Simulation summary

With r2SCAN, we obtain for inverse spinel CoFe2O4 (No. 74) a cohesive energy of 5.18 eV per atom.
With r2SCAN+rVV10, we obtain for L10 NbIr an enthalpy of formation of -0.58 eV per atom.
Calculations on the Fe-Co-Ga compound Fe2CoGa (No. 216) with revPBE yield a spin magnetic moment μ_S on the iron atom of 2.60 μ_B and a spin magnetic moment μ_S on the cobalt atom of 1.23 μ_B.
In the lab, LuPtBi (F-43m) shows a Debye temperature of 190 K (cubic half-Heusler, calorimetric, specific heat). Calculations on half-Heusler LuPtBi with LDA yield a longitudinal sound speed of 3.57 km s⁻¹, a transverse acoustic velocity of 1.86 km s⁻¹ and a Debye temperature (Θ_D) of 217 K.
In the lab, NaI (Fm-3m) shows a volume of 33.90 Å³/atom (diffraction). Calculations on NaI (Fm-3m) (on the r2SCAN+rVV10 structure) with AFQMC (remark: in a supercell of 8 atoms, carried to the infinite crystal by the RPA) yield a volume of 33.0 Å^3/atom.
Experiment gives SrO (Fm-3m) an electronic permittivity of 3.31 (NaCl type). Calculations on rock-salt SrO (Fm-3m) with HSEsol yield an ε_inf of 3.41.
As measured, V2GeC (P63/mmc) has a bulk modulus of 165 GPa (MAX phase). Calculations on MAX-phase V2GeC with rVV10 yield a bulk modulus K of 173 GPa.
When CsGeI3 (R3m) is measured, the band gap is 1.6 eV. Calculations on CsGeI3 (R3m) with LAK yield a calculated smallest direct band-gap energy E_g,dir of 1.43 eV.
When InTe (Fm-3m) is measured, a = 6.154 Å (NaCl type, metastable, retained from high pressure, X-ray powder diffraction). With vdW-DF2, we obtain for InTe (Fm-3m) an a of 6.579 Å.
In the lab, URu2Si2 (I4/mmm) shows a highest zone-centre phonon of 434 cm⁻¹ (body-centred tetragonal, single crystal, 300 K, Raman scattering). Calculations on the uranium ruthenium silicide URu2Si2 (No. 139) with PBE (remark: without LO-TO splitting) yield a highest optical phonon frequency at Γ of 438 cm⁻¹.
When PbTiO3 (P4mm) is measured, a = 3.896 Å (perovskite cell, c/a 1.063). With revTPSS, we obtain for tetragonal PbTiO3 (No. 99) an a of 3.916 Å and a cell parameter along the c axis of 4.080 Å.
Measurements on BaIrO3 (3C) find a Debye temperature of 335 K (calorimetric, low-temperature specific heat). With revPBE+D3, we obtain for cubic perovskite BaIrO3 a longitudinal sound speed of 5.17 km s⁻¹, a transverse acoustic velocity of 2.65 km s⁻¹ and a Debye temperature (Θ_D) of 374 K.